Calculated properties

DFT-PBEsol predicts that Ni5Co3Al8 [Pmmm] has a crystallographic density D_x of 6.153 g/cc, a ⟨d_NN⟩ of 2.461 Å, an a-axis lattice constant of 2.852 Å, a b-axis length of 5.693 Å, a c-axis length of 11.40 Å and a mean first-shell distance ⟨R⟩ for the Ni site of 2.562 Å. DFT-PBE predicts that NaCsSe [P4/nmm] has an average volume per atom of 41 A^3/atom. Experiment gives it a volume of 33.56 Å³/atom (diffraction). DFT (LDA) gives hexagonal MoSnSe2Te2 [P-6m2, #187] (remark: doubtful: it includes the strain energy of another functional's geometry) a formation enthalpy of -0.3 eV per atom. PW91 predicts that a sheet of Bi2ScSbTe6 (remark: doubtful) has a CBM depth below vacuum of 4.1 eV. PBE+D3(BJ) predicts that tetragonal Ga2Ca3O5Cl2 [I4/mmm, #139] has a formation enthalpy of -2.5 eV per atom. DFT-PBEsol gives trigonal ScInAl2O6 (scandium indium aluminum oxide) [P-3m1, #164] (external pressure of 9 GPa) a computed E_g (direct) of 3.381 eV. DFT (LDA) gives Heusler Ni2MnSb [Fm-3m, #225] an average volume per atom of 13 A^3/atom. As measured, it has a volume of 13.50 Å³/atom (diffraction). PBE+U predicts that rhombohedral MnFeV2O6 (manganese iron vanadium oxide) [R3, #146] has a net magnetic moment μ of 1.3 μB per atom. DFT (LDA) predicts that trigonal Ga6AsN5 [P31m, #157] (-0.8% (0001) biaxial strain) has a computed electronic band gap of 0.9 eV. PBE+D3 predicts that GeSi2N4 [Pm] (-2% biaxial strain in the (100) plane) has a direction-averaged hole mass m_h (harmonic mean) of 1.163 m_e. DFT-PBEsol gives trigonal Cd3BeS2Se2 [P3m1, #156] an electron band mass of 0.12 m_e. HSE03 gives In2AsSb [P3m1] (+3% uniaxial strain along [0001]) a computed electronic band gap of 0.0 eV. As measured, InAs0.50Sb0.50 (alloy, zinc blende, F-43m) has a band gap of 0.11 eV (film, 5 K, magneto-infrared transmission). DFT (LDA) predicts that CaF2-type NiSi2 (uniaxial ε_[110] = -3%, ε_⊥ = 0) has a mean density of states in a window of roughly ±0.2 eV centred on E_F of 0.294 states/eV per atom and an average Fermi velocity of 6.314 10⁵ m/s. PET-OMAD-S (machine-learned potential) gives tetragonal ZnHgSiTe4 [I-4, #82] an elastic modulus C44 of 22.29 GPa. vdW-DF-cx predicts that orthorhombic NiCoPt2 intermetallic [Cmmm, #65] (+1% (010) biaxial strain) has a net magnetic moment μ of 0.8 μB per atom. SevenNet-l3i5 (machine-learned potential) predicts that SnGeC14 [P-4m2] (remark: without LO-TO splitting) has a highest phonon wavenumber at q = 0 (without LO–TO splitting) of 1067 1/cm.